LiO2 (lithium superoxide) (Pbca, #61)
functional: r2SCAN
average volume per atom: 9 A^3/atom
experiment: LiO2 (Fm-3m): volume 8.59 Å³/atom (diffraction)

Ti2TaNbC3 (R3m)
functional: PET-OMat-S (machine-learned potential)
average volume per atom: 12 A^3/atom

Zn3Al3Ga2 (R-3m, #166)
functional: BEEF-vdW
average volume per atom: 17 A^3/atom

HfTaS2Se2 (C2/m, #12)
functional: r2SCAN+D3(BJ)
average volume per atom: 22 A^3/atom

Au4Ag3Cd2 (C2/m, #12)
functional: PBEsol
average volume per atom: 17 A^3/atom

CuIn2Te4 (P-42m, #111)
functional: r2SCAN
average volume per atom: 33 A^3/atom

Ti2NbSb (P4/mmm, #123)
functional: MACE-MPA-0 (machine-learned potential)
average volume per atom: 18 A^3/atom

Fe6Ga2B (P-62m, #189)
functional: r2SCAN
average volume per atom: 12 A^3/atom

SrPdGa2 (R-3m, #166)
functional: PET-MAD-S 1.6 (machine-learned potential)
average volume per atom: 22 A^3/atom

InCu5 (Pm, #6)
functional: PET-OMAD-S (machine-learned potential)
average volume per atom: 13 A^3/atom

Sr6Sb3O2 (I4/mmm, #139)
functional: PBEsol
average volume per atom: 29 A^3/atom

AuInTe2 (P21, #4)
functional: PBEsol
average volume per atom: 28 A^3/atom